Simulation summary

We ran RPBE on zincblende ZnSe in F-43m (-1% equibiaxial strain in (001)) and found that its atomic volume is 25.1 Å³/atom. In experiments on unstrained ZnSe (F-43m), the volume is 22.76 Å³/atom (diffraction).
When trigonal WMoAl10 in P312 (uniaxially strained by -1% along [1-100]) is calculated with PBE, the atomic volume is 15.4 Å³/atom.
We ran MACE-MPA-0 (machine-learned potential) on orthorhombic NaH2AlCO5 in Imma and found that its atomic volume is 10.2 Å³/atom. Experimentally, it has a volume of 9.84 Å³/atom (diffraction).
We ran PET-OMAD-S (machine-learned potential) on 2H-SiC in P63mc (+1.6% biaxial strain in the (10-10) plane) and found that its atomic volume is 10.6 Å³/atom. Measurements on unstrained SiC (P63mc) find a volume of 10.34 Å³/atom (diffraction).
When BaAlGa in P-6m2 is calculated with PBEsol, the atomic volume is 28.8 Å³/atom.
We ran GFN1-xTB (tight binding) on SnSi3Ge4 in I-42m and found that its atomic volume is 24.0 Å³/atom.
When rhombohedral Sn5C4Ge in R3m is calculated with PET-MAD-S 1.6 (machine-learned potential) (remark: doubtful: it relaxed to a cell whose proportions differ from the given one's by over 8%), the atomic volume is 18.1 Å³/atom.
We ran PBEsol on monoclinic Zr2CoCu in Pm and found that its atomic volume is 16.4 Å³/atom.
When O3-NiO2 (initially C2/m) is calculated with PBE+D3(BJ), the atomic volume is 10.2 Å³/atom.
When weberite-type Y3TaO7 in C222_1 (+1.5% equibiaxial strain in (001)) is calculated with MACE-MPA-0 (machine-learned potential), the atomic volume is 14.0 Å³/atom. Measurements on unstrained Y3TaO7 (C2221) find a volume of 13.17 Å³/atom (diffraction).
When trigonal Pb3Se2Te in P-3m1 (+0.75% equibiaxial strain in (0001)) is calculated with PBEsol, the atomic volume is 30.1 Å³/atom.
When YScAlN3 in P2/c is calculated with PBEsol, the atomic volume is 11.3 Å³/atom.